{"formula": "Ru5Ir2Ni", "sg": "R-3m", "xc": "PBEsol", "volume [Å³ per atom]": 14}
{"formula": "Ba4Sn", "sg": "I4/m", "xc": "TM", "volume [Å³ per atom]": 51}
{"formula": "ordered Ge0.5Sn0.5O2", "sg": "C2", "case": "7.5 GPa", "xc": "PBEsol", "volume [Å³ per atom]": 13}
{"formula": "Sc2Al3SiGe", "sg": "P-1", "case": "+1.5% isotropic strain within the (001) plane", "xc": "r²SCAN", "volume [Å³ per atom]": 18}
{"formula": "Rb2KYF6", "sg": "Fm-3m", "xc": "HSE06", "volume [Å³ per atom]": 21}
{"formula": "BaFe4O7", "sg": "P63/m", "case": "uniaxial strain ∥ [1-100]: +0.75%", "xc": "HSE06", "remark": "not the ground state", "volume [Å³ per atom]": 13, "measured": "unstrained BaFe4O7 (P63/m): volume = 13.27 Å³/atom (diffraction)"}
{"formula": "1T-hafnium diselenide", "sg": "P-3m1", "case": "uniaxial strain ∥ [1-100]: +3%", "xc": "r²SCAN+D3(BJ)", "volume [Å³ per atom]": 26}
{"formula": "Cs2Cu2ZrTe4", "sg": "P2", "case": "ordering with C222 symmetry, 50% of pairs unlike", "xc": "PET-OMAD-S (machine-learned potential)", "volume [Å³ per atom]": 33}
{"formula": "RbMnP", "sg": "P4/nmm", "xc": "rev-vdW-DF2", "remark": "doubtful: this method may have relaxed the cell to another structure than the given one", "volume [Å³ per atom]": 28}
{"formula": "C16H10ZnN4O2", "sg": "P-1", "case": "1 GPa", "xc": "r²SCAN+D3(BJ)", "volume [Å³ per atom]": 9}
{"formula": "Cu3InS6", "sg": "Cmmm", "xc": "MACE-MPA-0 (machine-learned potential)", "remark": "doubtful: it relaxed to a cell whose proportions differ from the given one's by over 8%", "volume [Å³ per atom]": 19}
{"formula": "TaSi3C2Ge2", "sg": "P-4m2", "xc": "SevenNet-l3i5 (machine-learned potential)", "volume [Å³ per atom]": 15}